formula; space group; case; theory; remark; result; measured
Ni2B; I4/mcm, #140; biaxially strained by +2% in the (001) plane; rev-vdW-DF2; -; density of states within about 0.2 eV of the Fermi level 0.672 states/eV per atom; -
C3Si2; Imm2, #44; -; PBEsol; -; volume 9.4 Å³ per atom; -
CuCdO2; I-42d, #122; -; MACE-MPA-0 (machine-learned potential); -; "elastic constant C11 103.9 GPa; elastic constant C12 109.8 GPa; elastic constant C13 106.9 GPa; elastic constant C33 133.6 GPa; elastic constant C44 33.75 GPa"; -
Pb2ZnBr5Cl; Cm, #8; -; PBEsol; -; calculated band gap 2.73 eV; -
WSrMg2O6; C2/m, #12; -; PET-MAD-S 1.6 (machine-learned potential); without LO-TO splitting; highest zone-center phonon frequency 867 cm⁻¹; -
TaHf2S2Se4; P3m1, #156; -; rVV10; -; volume 23.7 Å³ per atom; -
SnMgPbS3; P3m1, #156; -; PBEsol; without LO-TO splitting; highest zone-center phonon frequency 275 cm⁻¹; -
ZnHgBe2S4; P3m1, #156; -; r2SCAN+D4; -; calculated band gap 1.48 eV; -
Mo3ZrS5Te3; P3m1, #156; -; r2SCAN; -; net magnetic moment 0.07 μB per atom; -
Cu2CaP2; I4/mmm, #139; -; HSE06; -; lowest optical phonon at the zone centre (negative if imaginary) -89.63 cm⁻¹; -
TiHf2Te6; C2/m, #12; -; rVV10; without LO-TO splitting; highest zone-center phonon frequency 219 cm⁻¹; -
NaIF; I4/mmm; -; HSE06; -; calculated band gap 1.21 eV; -
SnCsFBr2; P21/m, #11; at 3 GPa; HSE03+SOC; -; calculated band gap 3.41 eV; -
AuNbTa2; P4/mmm, #123; -; HSE06; -; formation energy -0.07 eV per atom; -
NaLiCl2; Amm2; -; r2SCAN+D3(BJ)-ATM; -; calculated band gap 5.82 eV; -
PtCoF6; R-3, #148; at 3 GPa; r2SCAN+rVV10; -; net magnetic moment 0.38 μB per atom; -
AlGaPdNi; F-43m, #216; -; PBEsol; -; "density of states within about 0.2 eV of the Fermi level 0.378 states/eV per atom; mean Fermi velocity 8.351 10⁵ m/s; shear modulus (Hill average) 41.85 GPa; Young's modulus (Hill average) 116.1 GPa; elastic constant C11 190.5 GPa; elastic constant C12 161.5 GPa"; -
Zn4CsP3; P4/mmm, #123; uniaxial [001] strain of +2.4%, laterally clamped; HSEsol; -; calculated band gap 0.89 eV; -
Li4AgNBr2; R-3m, #166; -; LDA; -; mean electron effective mass 0.23 electron masses; -
Al3AgIr2Zr3; P-62m, #189; -; PBEsol; -; bulk modulus 159 GPa; -
Mg4GeS2O3; Cm, #8; -; LAK; doubtful: it includes the strain energy of another functional's geometry; formation energy -1.88 eV per atom; -
CMo2; P-3m1, #164; biaxially strained by -0.75% in the (10-10) plane; r2SCAN; -; volume 12.4 Å³ per atom; -
PbSi2CGe2; P3m1, #156; biaxially strained by +2% in the (11-20) plane; PET-OMat-S (machine-learned potential); -; "energy relative to the unstrained cell 8.109 meV/atom; mean in-plane stress, positive in tension 2.989 GPa"; -
NaAuC2; P4/mmm; -; mBJ; -; calculated band gap 2.05 eV; -
AlAu2Zn; P4/mmm, #123; in the MgAu2Al lattice; AM05; -; calculated band gap 0.00 eV; -
WTl2Cl6; Fm-3m, #225; -; PBEsol; -; volume 25.1 Å³ per atom; -
ordered PdIn0.5Ga0.5; Cmmm, #65; -; r2SCAN+SOC; -; volume 16.0 Å³ per atom; -
NbSbP2O10; P4mm; +1.6% biaxial strain in the (001) plane; PET-MAD-S 1.6 (machine-learned potential); -; volume 12.0 Å³ per atom; -
Mo3Al2Cu3; P-4m2; -; PBEsol; -; lowest optical phonon at the zone centre (negative if imaginary) 107.3 cm⁻¹; -
FeMg2H6; Fm-3m, #225; -; LDA; -; formation energy -0.50 eV per atom; formation enthalpy = -232.2 kJ/mol
V2O5; Cc, #9; -; SevenNet-0 (machine-learned potential); -; volume 19.2 Å³ per atom; V2O5 (Pmmn): volume = 12.80 Å³/atom (292 K, diffraction)
ordered Si0.5Sn0.5; P-6m2, #187; biaxially strained by +0.8% in the (0001) plane; SOGGA11; -; volume 27.4 Å³ per atom; -